First-principles data

## scheelite-type CaMoO4 (I41/a), on the r2SCAN structure
G₀W₀@r2SCAN, plus r2SCAN's shift by spin-orbit coupling results
calculated direct gap Eg^dir: 5.70 eV
measured: band gap = 3.87 eV (powder, optical band gap)

## rock-salt NaBr (Fm-3m), on the r2SCAN+rVV10 structure
HLE17 results
calculated direct gap Eg^dir: 5.73 eV
measured: band gap = 7.7 eV (single crystal)

## Sr₂Bi₂O₅ (Pnma), structure from r2SCAN relaxation
DD-RSH-CAM with spin-orbit coupling results
calculated direct gap Eg^dir: 4.12 eV

## hexagonal YMnO₃ (P6₃cm), cell and ions relaxed in r2SCAN+U
r2SCANh results
calculated direct gap Eg^dir: 2.04 eV
measured: optical gap = 1.35 eV (powder, absorption edge)

## Ba2HgS5 (Pnma)
hybrid DFT (HSE06) results
calculated direct gap Eg^dir: 2.72 eV

## Ba2TiO4 (P21/c)
HSEsol results
calculated direct gap Eg^dir: 5.88 eV

## BaV₆O₁₁ (P6₃/mmc)
MS2 results
calculated direct gap Eg^dir: 0.18 eV

## Tl₂SnS₃ (C2/m), structure relaxed with r2SCAN+rVV10
TASK results
calculated direct gap Eg^dir: 1.72 eV
measured: band gap = 1.44 eV (monoclinic)

## BiTaO₄ (Pnna), structure from r2SCAN relaxation
evGW0 results
calculated direct gap Eg^dir: 4.82 eV
measured: BiTaO4 (P-1): band gap = 2.77 eV (powder, UV-visible diffuse reflectance)

## epsilon-FeSi (P2₁3)
revTPSS results
calculated direct gap Eg^dir: 0.24 eV
measured: smallest direct gap = 0.07 eV (cubic FeSi (B20), single crystal, 7 K, spectroscopic ellipsometry)

## farringtonite Mg3(PO4)2 (P21/c)
PBE0 results
calculated direct gap Eg^dir: 7.88 eV

## KSb₅S₈ (Pc)
SCAN results
calculated direct gap Eg^dir: 1.74 eV
measured: optical gap = 1.82 eV (crystalline)

## olivine Cd₂GeO₄, structure from r2SCAN relaxation
DD-RSH-CAM with spin-orbit coupling results
calculated direct gap Eg^dir: 4.29 eV

## La3CuO2S3 (Pnma), on the r2SCAN structure
r2SCANh results
calculated direct gap Eg^dir: 1.81 eV

## claudetite (As₂O₃), structure relaxed with r2SCAN+rVV10
QSGW with the vertex results
calculated direct gap Eg^dir: 6.82 eV
measured: band gap = 4.0 eV (monoclinic)

## rutile CoF₂
B3LYP results
calculated direct gap Eg^dir: 4.79 eV

## CuP₂ (P2₁/c), structure from r2SCAN relaxation
PBEsol-1/2 results
calculated direct gap Eg^dir: 1.58 eV

## alunite (KAl₃(SO₄)₂(OH)₆)
r2SCANh results
calculated direct gap Eg^dir: 8.07 eV

## Cs2HgSn3S8 (P212121), on the r2SCAN+rVV10 structure
r2SCANh results
calculated direct gap Eg^dir: 2.61 eV
measured: band gap = 2.72 eV (orthorhombic)

## Hg₃AsS₄Cl (P6₃mc)
hybrid DFT (HSE06) results
calculated direct gap Eg^dir: 2.78 eV

## KSi₂P₃ (C2/c), structure from r2SCAN relaxation
G₀W₀@r2SCAN results
calculated direct gap Eg^dir: 2.08 eV

## GdAlO3 perovskite (Pnma)
r2SCAN+D4 results
calculated direct gap Eg^dir: 4.88 eV
measured: optical gap = 7.08 eV (host exciton energy)

## CrC₆O₆ (Pnma)
B3LYP results
remark: it relaxed far from the starting structure
calculated direct gap Eg^dir: 5.34 eV

## Na₂Ti₆O₁₃ (C2/m)
B3LYP results
calculated direct gap Eg^dir: 4.86 eV
measured: band gap = 3.5 eV (powder)